Benchmark for Cd2(C4H3O2N2)2(C2O4)·2H2O (P21/c)

Volume. Calculations give 9.74 Å³/atom with r2SCAN+rVV10. In the lab it is 10.64 Å³/atom (296 K, diffraction).